Simulation summary

* KNiFeF6 in C2/c, no. 15: PBE+U formation energy -2.67 eV per atom
* CuCd2ZnO4 in Amm2, no. 38: PW91 (remark: doubtful: it includes the strain energy of another functional's geometry) formation energy -0.92 eV per atom
* LaSc6AlN8 in Pmm2, no. 25: MACE-MPA-0 (machine-learned potential) formation energy -1.64 eV per atom
* CdZn4S4Te in R3m: DFT-PBEsol formation energy -0.67 eV per atom
* LaScGeI2, sheet: DFT-PBEsol formation energy -1.28 eV per atom
* NiCu3 in P4/mmm: DFT-PBEsol formation energy 0.01 eV per atom
* BaCaNb2O6 in Amm2: SevenNet-l3i5 (machine-learned potential) formation energy -2.71 eV per atom
* BaHf2W2S6 in P4/mmm, no. 123: revPBE (remark: doubtful: it includes the strain energy of another functional's geometry) formation energy -1.01 eV per atom
* BiP3Se2Te4 in Imm2, no. 44: MACE-MPA-0 (machine-learned potential) formation energy 0.15 eV per atom
* NaAgCl2 in P3m1: DFT-r2SCAN formation energy -1.35 eV per atom
* NiAg in R-3m, no. 166: DFT (LDA) formation energy 0.27 eV per atom
* NbMoO4 in Cm, no. 8: PBE+D3(BJ) formation energy -2.07 eV per atom
* WSSe in R3m, no. 160: optB88-vdW (remark: doubtful: it includes the strain energy of another functional's geometry) formation energy -0.75 eV per atom
* Na6CTe in P-6m2: DFT-PBEsol formation energy 0.21 eV per atom
* VB2 (vanadium diboride) in P63/mmc, no. 194: MACE-MPA-0 (machine-learned potential) formation energy -0.60 eV per atom [experiment: VB2 (hexagonal, P6/mmm): formation enthalpy -203.9 kJ/mol]
* AgP2SbSe6 in C2, no. 5: r2SCAN+rVV10 (remark: doubtful: it includes the strain energy of another functional's geometry) formation energy -0.18 eV per atom
* CuSb2GaSe5 in P3m1, no. 156: rVV10 formation energy -0.23 eV per atom
* cubic Laves phase lanthanum dialuminide: DFT-r2SCAN formation energy -0.55 eV per atom [experiment: formation enthalpy -36 kcal/mol (298 K)]
* TaW3S8 in P-6m2, no. 187: optB88-vdW formation energy -1.10 eV per atom
* MgO in Fm-3m: rSCAN (remark: doubtful: it includes the strain energy of another functional's geometry) formation energy -3.05 eV per atom [experiment: formation enthalpy -601.7 kJ/mol (NaCl type, 298 K)]
* HfV2GeO8 in P-4m2, no. 115: DFT-PBEsol formation energy -2.35 eV per atom
* LiCu in Pm-3m, no. 221: SevenNet-0 (machine-learned potential) formation energy 0.02 eV per atom
* NaLiLu2O4 in I-4m2, no. 119: RPBE (remark: doubtful: it includes the strain energy of another functional's geometry) formation energy -2.62 eV per atom
* Li2CO3 in C2/m: PBE+D3 formation energy -1.91 eV per atom [experiment: Li2CO3 (C2/c): formation enthalpy -1200 kJ/mol (thermochemical compilation)]
* Sb2Te in P4/nmm, no. 129: PET-OMAD-S (machine-learned potential) (remark: doubtful: it includes the strain energy of another functional's geometry) formation energy 0.14 eV per atom
* WMoN2 in Pmma: optB88-vdW (remark: doubtful: it includes the strain energy of another functional's geometry) formation energy -0.69 eV per atom
* FeCo4Ni in P3m1, no. 156: DFT-r2SCAN (remark: doubtful: it includes the strain energy of another functional's geometry) formation energy 0.01 eV per atom
* PdNiTe4 in P2/m: vdW-DF-C09 formation energy -0.18 eV per atom
* Ge5C3 in P-43m, no. 215: DFT (LDA) formation energy 0.63 eV per atom
* Au2ZnSiSe4 in I-4, no. 82: DFT-r2SCAN formation energy -0.30 eV per atom
* ZrTe5 (zirconium pentatelluride) in Cmcm, no. 63: PBE+D3(BJ) formation energy -0.47 eV per atom
* Si2GeSb4 in P21/m, no. 11: PET-MAD-S 1.6 (machine-learned potential) formation energy 0.38 eV per atom